nickel(II) carbonate (NiCO<sub>3</sub>) [R-3c], -0.5% biaxial strain in the (0001) plane / DFT (PBE) / calculated electronic band gap 1.6 eV
Na<sub>2</sub>AgBi<sub>3</sub>S<sub>6</sub> [C2/m], -0.5% biaxial strain in the (001) plane / HSE06 hybrid DFT (remark: doubtful: the step to a band edge, which was taken from another method's bands, may not hold here) / calculated electronic band gap 1.6 eV
ordered Mg<sub>0.25</sub>Zn<sub>0.75</sub>O [Pmm2], +1.6% uniaxial strain along [100], other dimensions held / HSE06 hybrid DFT / calculated electronic band gap 2.8 eV; vs measured: Mg0.25Zn0.75O (alloy, P63mc): band gap = 3.83 eV (film, optical absorption)
TaNbO<sub>5</sub> [Pmm2] / HSE06@PBE / calculated electronic band gap 3.9 eV
ordered WS<sub>0.5</sub>Se<sub>1.5</sub> [P3m1] / HSE06@PBE / calculated electronic band gap 1.2 eV
B<sub>2</sub>CS [R3m], +1.2% biaxial strain in the (11-20) plane / revPBE / calculated electronic band gap 0.9 eV
Mg<sub>3</sub>FeSi<sub>2</sub>O<sub>8</sub> [Pmc2<sub>1</sub>], +2% biaxial strain in the (001) plane, other dimensions held / DFT (PBEsol) / calculated electronic band gap 0.2 eV
Sc<sub>2</sub>PbHfO<sub>6</sub> [Pmn2<sub>1</sub>] / r2SCAN meta-GGA / calculated electronic band gap 3.6 eV
TlCu<sub>2</sub>TaS<sub>4</sub> [Ama2] / HSEsol / calculated electronic band gap 2.6 eV
ordered AgSe<sub>0.5</sub>S<sub>0.5</sub> [R-3m] / PBE+D3 / calculated electronic band gap 0.0 eV
Re<sub>3</sub>B [Cmcm], +2% uniaxial strain along [100], other dimensions held / r2SCAN meta-GGA / calculated electronic band gap 0.0 eV; vs measured: unstrained Re3B (Cmcm): band gap = 0 eV (a metal, no gap)
InAl<sub>2</sub>P<sub>3</sub> [P3m1], on the lattice of InAl2As3 / PBE+D3 / calculated electronic band gap 1.4 eV
tungsten telluride (WTe<sub>2</sub>), 2D form / MS2 / calculated electronic band gap 1.2 eV
MoCoB [Pnma], +1% biaxial strain in the (010) plane, other dimensions held / LAK / calculated electronic band gap 0.0 eV
TiV<sub>2</sub>NbS<sub>8</sub> [Cmm2] / BLYP / calculated electronic band gap 0.0 eV
In4GaAlN6 [Cm], -1.2% uniaxial strain along [100] / r2SCAN+D3(BJ) / calculated electronic band gap 1.0 eV